Calculated properties

Ti3V2N4(001) surface (space group No. 12) (12.4 Å slab) was studied in DFT (r2SCAN), where its work function equals 3.83 eV.
Within hybrid DFT (HSE06), Au2Ag6Sb(010) surface (space group No. 71) (8.7 Å slab) is found to have a calculated band gap of 0.00 eV.
Within HSE12, ZrMnP(010) surface (space group No. 62) (7.2 Å slab) (remark: doubtful) is found to have a work function of 3.83 eV.
Pb2SnSe3(010) surface (space group No. 65) (9.1 Å slab) was studied in hybrid DFT (HSE06), where its calculated band gap equals 0.75 eV. As measured, Pb2SnSe3 (alloy, Fm-3m) has a band gap of 0.1 eV (film, doped, 2 K, infrared Landau-level magneto-spectroscopy).
Within DFT (r2SCAN), V_{Sn}[0] in MgPt6Sn (space group No. 123) (32-atom supercell) is found to have a mean outward shift of the defect site's first shell of neighbours of -0.058 Å and a largest shift of a host atom of 0.063 Å.
ordered Mg0.4Cd0.6Se0.4Te0.6(010) surface (space group No. 8) (8.9 Å slab) was studied in PBEsol+D3(BJ) (remark: doubtful: it includes the strain energy of another functional's geometry), where its surface energy equals 0.53 J/m².
The (111) surface of ceria (CeO2) (15.6 Å slab) was studied in optB88-vdW, where its electron affinity equals 5.27 eV. Experimentally, CeO2 (Fm-3m) has an electron affinity of 4 eV (from conduction band minimum versus vacuum).
Pb_{Ge} (site 1 of 2) in La8Ge5Te (space group No. 82) (substitution level 1/10) was studied in DFT (PBEsol), where its density of states within about 0.4 eV of the Fermi level equals 0.717 states/eV per atom.
SrPdIn(10-10) surface (space group No. 189) (19.6 Å slab) was studied in DFT (PBEsol) (remark: doubtful), where its density of states within about 0.2 eV of the Fermi level equals 0.559 states/eV per atom.
Within DFT (r2SCAN), Ba2F5 (space group No. 72) is found to have a density of states within about 0.4 eV of the Fermi level of 0.997 states/eV per atom.
V6IrAu (space group No. 200) was studied in hybrid DFT (HSE06), where its density of states within about 0.4 eV of the Fermi level equals 0.794 states/eV per atom.
YIrSn(001) surface (space group No. 62) (15.9 Å slab) was studied in HSE12s, where its density of states within about 0.2 eV of the Fermi level equals 0.477 states/eV per atom.